Calculated properties

r2SCAN+rVV10 run on zinc-blende BP (F-43m) finished: volume = 11.6 Å³ per atom; vs measured: volume = 11.68 Å³/atom (diffraction)
r2SCANh run on zinc aluminum sulfide (R3̄m) finished: calculated minimum vertical gap between the valence and conduction bands = 2.73 eV, mass per unit volume = 2.86 g cm⁻³; vs measured: ZnAl2S4 (wurtzite, P63mc): density = 2.65 g/cm³ (direct experimental density, not x-ray)
DFT-PBE run on BaNi2P4 (I4/mmm) finished: volume = 17.9 Å³ per atom
DFT-PBE run on Cs2TeF6 (Fm-3m) finished: volume = 24.5 Å³ per atom
DFT (r2SCAN) run on YbHf2Ta3Ge3 (P4/nmm) finished: volume = 19.1 Å³ per atom
DFT (r2SCAN) run on Co₂SiV₃ (Fd3̄m) finished: ΔE_f = -0.30 eV/atom
hybrid DFT (HSE06) run on Li3V5O8 (P1) finished: electronic band gap at the HSE06 level = 0.86 eV
DFT (r2SCAN) run on vanadium(IV) oxide(B) finished: ΔE_f = -2.64 eV/atom; vs measured: V2O4 (P21/c): formation enthalpy = -342 kcal/mol (298 K)
DFT (r2SCAN) run on F₃Li₂Rb (Pnma) finished: ΔE_f = -3.06 eV/atom
DFT (r2SCAN) run on C₆CdCu₃KN₆ (R3) finished: volume = 20.0 Å³ per atom
DFT-PBEsol run on BaP₃Rh₃ (Fmmm) finished: net magnetic moment μ = 0.00 μB per atom
r2SCAN+U run on Na2NiFe2O5 (R3m) finished: ΔE_f = -1.64 eV/atom